Computed values

compound & space group & case & method & remark & result & experimental value \\
\hline
SrPtAu$_4$ & P$\bar{6}$m2, hexagonal & keeping the SrPtCu$_4$ lattice & HSE06 & - & calculated band gap 0.00 eV & - \\
Ti$_5$WRu$_4$ & P4/mmm, tetragonal & - & r2SCAN+SOC & - & formation energy -0.66 eV per atom & - \\
ordered Ta$_{2.5}$Nb$_{1.5}$N$_3$ & C2/m, monoclinic & - & PET-OMat-S (machine-learned potential) & - & formation energy -0.96 eV per atom & - \\
TaCr$_2$BC & Pmc2$_1$, orthorhombic & - & HSE06 & - & calculated band gap 0.00 eV & - \\
SrFe$_2$Se$_6$ & P$\bar{3}$1m, trigonal & at a pressure of 0.5 GPa & MS0 & - & density of states within about 0.2 eV of the Fermi level 0.391 states/eV per atom; spin polarisation near the Fermi level -26.88 %; largest spin moment on one atom 1.945 μB & - \\
zinc-blende CdTe & F$\bar{4}$3m, cubic & - & r²SCAN & - & volume 35.3 Å³ per atom & volume 34.01 Å³/atom (diffraction) \\
AlBiO$_3$ & C2/m, monoclinic & (001) in-plane biaxial strain of -2% & HSE06+BSE & - & median energy of the optical transitions 6.404 eV & - \\
NaPbCoH$_6$ & Cm, monoclinic & - & optB86b-vdW & doubtful & hole mass (harmonic mean over directions) 1.592 m_e & - \\
SrCoCdGa$_2$ & P4/mmm, tetragonal & - & MACE-MPA-0 (machine-learned potential) & - & shear modulus (Hill average) 31.40 GPa; Young's modulus (Hill average) 80.75 GPa; elastic constant C11 162.8 GPa; elastic constant C12 21.48 GPa; elastic constant C13 12.09 GPa; elastic constant C33 150.1 GPa & - \\
W$_2$NiAg & Pmm2, orthorhombic & at a pressure of 4 GPa & r²SCAN & - & lattice constant a 2.676 Å; lattice constant b 4.406 Å; lattice constant c 4.933 Å; density 15.25 g/cm³; mean distance to the nearest neighbour 2.646 Å; mean distance from the Ni site to its 12 nearest neighbours 2.735 Å & - \\
CdIn$_8$ & I4/mmm, tetragonal & - & MS-B86bl & doubtful: it includes the strain energy of another functional's geometry & formation energy 0.02 eV per atom & - \\
rock-salt NpSe & - & - & r²SCAN & - & density of states within about 0.2 eV of the Fermi level 2.091 states/eV per atom; mean Fermi velocity 1.374 10⁵ m/s; spin polarisation near the Fermi level 80.60 %; largest spin moment on one atom 3.875 μB & ordered moment 1.3 μB (for Np) \\